Simulation summary

Calculations on TiV2Mo [Fm-3m] (on the lattice of TiNb2Mo) with OFR2 (remark: doubtful) yield a net magnetization of 0.74 μB per atom.
When unstrained Fe0.25Pt0.75 (alloy, Fm-3m) is measured, the saturation moment per atom is 0.94 μB (4.2 K, magnetization). Calculations on L12 FePt3 [Pm-3m] (+1.5% uniaxial strain along [110]) with HSE06 (remark: not the ground state) yield a net magnetization of 1.33 μB per atom.
Calculations on cubic Laves phase Co2Ta with revTPSS yield a net magnetization of 0.22 μB per atom.
Calculations on Ag2IrTi [P4/mmm] with HSE12s yield a net magnetization of 0.27 μB per atom.
Calculations on FeTlB2O6 [R-3] (keeping the InFeB2O6 lattice) with HSE06 yield a net magnetization of 0.50 μB per atom.
With LDA, we obtain for Ir6CoFe2 [P-31m] a net magnetization of 0.65 μB per atom.
With WC, we obtain for inverse Heusler CoTi2Si a net magnetization of 0.73 μB per atom.
Calculations on GaNi2Co [P4/mmm] (-3% [001] uniaxial strain) with OFR2 yield a net magnetization of 0.51 μB per atom.
Calculations on Pd5ZnV2 [I4/mmm] with PBEsol yield a net magnetization of 0.53 μB per atom.
With PBEsol, we obtain for NiCdC2O6 [R-3] (-1% (0001) biaxial strain) a net magnetization of 0.20 μB per atom.
Calculations on CuV2O6 [P-1] (+0.5% uniaxial strain along [001]) with PBEsol yield a net magnetization of 0.11 μB per atom.
With r²SCAN, we obtain for Ni4Ag4Ge [I4/mmm] a net magnetization of 0.24 μB per atom.
Calculations on NiCN2 [R-3m] with GAM yield a net magnetization of 0.00 μB per atom.
Calculations on Cr2SiMoC4 [P3m1] (keeping the Ti2SiMoC4 lattice) with BLYP yield a net magnetization of 0.52 μB per atom.
Calculations on Au2Ti [I4/mmm] (-1.2% (100) biaxial strain) with r²SCAN+D3(BJ) yield a net magnetization of 0.17 μB per atom.
Calculations on ZnErAsO [R-3m] with PBEsol+SOC yield a net magnetization of 0.66 μB per atom.
When unstrained GaHfCo2 (Heusler) is measured, the saturation moment per atom is 0.15 μB. Calculations on GaHfCo2 [P4/mmm] (+3% (001) biaxial strain) with HSE06 yield a net magnetization of 0.26 μB per atom.
Calculations on GdHBr2 [P6_3/mmc] with HSE06+D3(BJ) yield a net magnetization of 1.75 μB per atom.
With HSE12s, we obtain for In2Cu3Ti [P4/mmm] a net magnetization of 0.17 μB per atom.
With HSE06, we obtain for In2CoSc3 [P4/mmm] (+2.4% biaxial strain in (110), no Poisson relaxation) a net magnetization of 0.12 μB per atom.
Calculations on Mn2PdNiLa2Ge4 [C222] with PBEsol yield a net magnetization of 0.70 μB per atom.
With PBEsol, we obtain for GdTeSe2O [P4/nmm] (+3.6% [100]/[001] shear strain) a net magnetization of 1.40 μB per atom.
Calculations on MnSb2 [Pnnm] with optB86b-vdW yield a net magnetization of 0.33 μB per atom.
With PBEsol, we obtain for Ti2PdAg [Fm-3m] a net magnetization of 0.20 μB per atom.
Calculations on Na3UO4 [I4/mmm] with TASK yield a net magnetization of 0.12 μB per atom.
Calculations on ZnFe2MnN [P4/mmm] with vdW-DF-C09 yield a net magnetization of 1.29 μB per atom.
Calculations on ZnMnNiY [R3m] with r²SCAN+SOC yield a net magnetization of 0.96 μB per atom.
With HISS, we obtain for MnNaO2 [P2/c] a net magnetization of 0.00 μB per atom.
With SOGGA, we obtain for BiOsBa2O6 [R-3] (+0.75% [1-100] uniaxial strain) (remark: not the ground state) a net magnetization of 0.30 μB per atom.
With HSE12s, we obtain for InTiY2N [P4/mmm] (keeping the Y2HfInN lattice) a net magnetization of 0.36 μB per atom.
With PBEsol+SOC, we obtain for VF4 [P2_1/c] a net magnetization of 0.20 μB per atom.
Calculations on Ta2Mn2Ir3Rh [Fmmm] with HSE06 (remark: doubtful: it relaxed to a cell whose proportions differ from the given one's by over 8%) yield a net magnetization of 0.99 μB per atom.